AlB2-type ThNi2: calculated and measured properties

### Lattice constant a
| source | value | notes |
|---|---|---|
| measured | 3.96 Å | AlB2 type |
| measured | 3.95 Å | AlB2 type, X-ray diffraction |
| measured | 3.967 Å | diffraction |
| measured | 3.965 Å | diffraction |
| PBEsol | 4.06 Å | calculated |
| r²SCAN | 4.075 Å | calculated |

### Volume
| source | value | notes |
|---|---|---|
| measured | 17.50 Å³/atom | diffraction |
| measured | 17.34 Å³/atom | diffraction |
| measured | 17.47 Å³/atom | diffraction |
| LDA | 17.11 Å³/atom | calculated |
| PBEsol | 17.61 Å³/atom | calculated |
| PBE | 18.44 Å³/atom | calculated |
| MACE-MPA-0 (machine-learned potential) | 18.33 Å³/atom | calculated |
| PET-OMat-S (machine-learned potential) | 18.25 Å³/atom | calculated |
| r²SCAN | 18.11 Å³/atom | calculated |
| rVV10 | 18.83 Å³/atom | calculated |
| r2SCAN+rVV10 | 17.88 Å³/atom | calculated |

### Lattice constant c
| source | value | notes |
|---|---|---|
| measured | 3.844 Å | AlB2 type |
| PBEsol | 3.7 Å | calculated |
| r²SCAN | 3.778 Å | calculated |